tetragonal NaBaOH in P4/nmm
functional: sX-LDA
computed VBM–CBM gap: 2.67 eV

Ti2Sn in I4/mmm, +3.6% shear strain between [001] and [100]
functional: DFT (LDA)
computed VBM–CBM gap: 0.00 eV

tetragonal CaS₃ in P4̄2₁m
functional: DFT-HSE06
computed VBM–CBM gap: 2.64 eV

orthorhombic TaRuIrRh in Pmmm
functional: DFT-HSE06
computed VBM–CBM gap: 0.00 eV

tetragonal MgIn₂SnAs₄ in I4̄2m, ε_biax = +1.5% in the (001) plane, all other strains zero
functional: GW (G0W0@HSE06)
computed VBM–CBM gap: 0.81 eV

tetragonal RuIrNiAl₃ in P4mm
functional: DFT-PBEsol
computed VBM–CBM gap: 0.00 eV

tetragonal Ti₃B₂ in P4/mbm
functional: DFT-r2SCAN
computed VBM–CBM gap: 0.00 eV

monoclinic AlNbO₄ in P2/c, (100) biaxial strain, ε = -1%
functional: DFT (LDA)
computed VBM–CBM gap: 3.06 eV

alpha-SnO in P4/nmm, ε = -3% along [110], all other strain components zero
functional: DFT (LDA)
computed VBM–CBM gap: 0.00 eV
experimental value: unstrained SnO (P4/nmm): band gap = 0.7 eV

orthorhombic RuGa₂ in Fddd
functional: MS2
computed VBM–CBM gap: 0.25 eV
experimental value: band gap = 0.42 eV (thermal gap)

M'-YTaO₄ in P2/c, +1.5% [010]/[100] shear strain
functional: DFT-HSE06
computed VBM–CBM gap: 5.77 eV
experimental value: YTaO4 (P2/c): optical gap = 5.1 eV (at an unstated temperature, from absorption and luminescence, on a powder)

GaAl2As2Sb in I-4m2
functional: DFT-HSE06
computed VBM–CBM gap: 1.75 eV

HgMgS2 in P3m1
functional: DFT-PBEsol
computed VBM–CBM gap: 0.74 eV

orthorhombic TlInZnSiTe₄ in I222, uniaxial strain ∥ [100]: +1.5%
functional: DFT-HSE06
computed VBM–CBM gap: 0.63 eV

orthorhombic BaCaPd₂Al₄ in Amm2
functional: r2SCAN+SOC
computed VBM–CBM gap: 0.00 eV

Zn2SnSiAs4 in I-42m
functional: DFT-HSE06
computed VBM–CBM gap: 0.74 eV

trigonal ZnHgSe₂ in P3m1, keeping the CdHgSe₂ lattice
functional: MN12-SX
computed VBM–CBM gap: 0.36 eV

orthorhombic Cd₅Cu in Pmmm, keeping the Ag₅Cu lattice
functional: DFT-HSE06
computed VBM–CBM gap: 0.00 eV

cubic Li₃As in Fm3̄m
functional: PBEsol0
computed VBM–CBM gap: 2.50 eV

cubic ZrNbMoIr in F4̄3m
functional: DFT-PBEsol
computed VBM–CBM gap: 0.00 eV

orthorhombic BiSbO₃ in Pna2₁
functional: GLLB-SC
computed VBM–CBM gap: 4.23 eV

monoclinic LiCuGa₂Se₂S₂ in C2
functional: DD-r2SCANH
computed VBM–CBM gap: 2.27 eV

bct Si in I4/mmm, ε = +1.5% along [001], all other strain components zero
functional: DFT (LDA)
remark: doubtful: the gap is so narrow that the bands may be crossed or inverted
computed VBM–CBM gap: 0.08 eV
experimental value: unstrained Si (diamond cubic, Fd-3m): band gap = 1.12 eV (300 K, absorptance spectroscopy with Tauc analysis)

tetragonal SrPbCu₄O₄ in I4̄m2
functional: DD-r2SCANH+SOC
computed VBM–CBM gap: 2.13 eV

orthorhombic TiMoZnAl in Pmmm, keeping the TiMoAuAl lattice
functional: optB88-vdW
computed VBM–CBM gap: 0.00 eV

orthorhombic VWN in Imma
functional: DFT-HSE06
computed VBM–CBM gap: 0.00 eV

Au2CaSiS4 in Pmn21
functional: DFT-r2SCAN
computed VBM–CBM gap: 2.24 eV

tetragonal Ta₂VMoGa₂ in P4̄m2, keeping the Hf₂VMoGa₂ lattice
functional: DFT-HSE06
computed VBM–CBM gap: 0.00 eV

rutile SnO2 in P42/mnm, +1.6% uniaxial strain along [110]
functional: DFT-PBEsol
computed VBM–CBM gap: 0.84 eV
experimental value: unstrained SnO2 (rutile, P42/mnm): band gap = 3.7 eV (0 K)

CsScGeBr6 in P312, +1.5% shear strain between [11-20] and [0001]
functional: DFT-HSE06
computed VBM–CBM gap: 3.90 eV

anatase TiO₂ in I4₁/amd
functional: DFT-HSE06
computed VBM–CBM gap: 3.62 eV
experimental value: band gap = 3.2 eV (anatase, bulk)

cubic V₃Sb in Pm3̄n, keeping the V₃Ge lattice
functional: GAM
computed VBM–CBM gap: 0.00 eV
experimental value: unstrained V3Sb (A15, Pm-3n): band gap = 0 eV (a metal, no gap)